First-principles data

PET-MAD-S 1.6 (machine-learned potential) gives orthorhombic Si2N2O in Cmc21 (under biaxial strain of +0.8% in the (100) plane) a volume of 12 Å³ per atom. When unstrained Si2N2O (Cmc21) is measured, the volume is 11.82 Å³/atom (diffraction).
DFT (PBEsol) predicts that monoclinic Cu3InY2O6 in C2/m has a volume of 15 Å³ per atom.
r2SCAN meta-GGA gives tetragonal PtMnTiHf in P4mm a volume of 16 Å³ per atom.
rVV10 gives trigonal Hf4S3Se3Te2 in P3m1 a volume of 26 Å³ per atom.
DFT (PBEsol) gives orthorhombic AgBaGe3 in Fmm2 a volume of 22 Å³ per atom.
SevenNet-l3i5 (machine-learned potential) predicts that tetragonal Ga6PdY in P4/mmm has a volume of 19 Å³ per atom.
HSEsol predicts that SrHfPd2 in P4/mmm has a volume of 21 Å³ per atom.
r2SCAN meta-GGA gives Mg2In3GaO8 in R-3m (-3.6% biaxial strain in the (11-20) plane) a volume of 12 Å³ per atom.
DFT (PBEsol) predicts that hexagonal Al3Ni2CoZr3 in P-62m has a volume of 15 Å³ per atom.
optPBE-vdW gives SrMg2H6 in P-31m (-1.5% biaxial strain in the (11-20) plane) a volume of 13 Å³ per atom.
TM gives tetragonal GaIr2Hf in I4/mmm (under biaxial strain of -0.8% in the (001) plane) a volume of 15 Å³ per atom.
PET-OMat-S (machine-learned potential) predicts that orthorhombic In2RuFeSc2 in Amm2 has a volume of 18 Å³ per atom.
vdW-DF2 gives cubic ordered MgTe0.25S0.75 in P-43m a volume of 27 Å³ per atom.
PET-OMAD-S (machine-learned potential) gives monoclinic SnCdAg2Se2S2 in Pm a volume of 26 Å³ per atom.
DFT-LDA predicts that monoclinic BiSbSe3 in P21/m has a volume of 29 Å³ per atom.
MS0 gives Ti4In3 in P6/mmm a volume of 19 Å³ per atom.
r²SCAN+rVV10 gives Ba3Zr2PbO9 in P-3m1 a volume of 15 Å³ per atom.
DFT (PBEsol) predicts that tetragonal RhMn2Ge in P4/mmm has a volume of 13 Å³ per atom.
PET-OMat-S (machine-learned potential) gives tetragonal NiVZrHf in P4mm a volume of 17 Å³ per atom.
HSE06 hybrid DFT predicts that La4NiPt3Si4 in C2 (at 1.5 GPa) has a volume of 21 Å³ per atom.
PET-OMat-S (machine-learned potential) gives tetragonal Hf2CuP3 in P-4m2 a volume of 17 Å³ per atom.
DFT-LDA gives TaNb2W2Mo in Cmmm a volume of 16 Å³ per atom.
r2SCAN meta-GGA gives V7Ir in I4/mmm a volume of 13 Å³ per atom.
r2SCAN meta-GGA predicts that rhombohedral ordered Mg0.75Zn0.25Se in R-3m (pressurized to 7.5 GPa) has a volume of 18 Å³ per atom.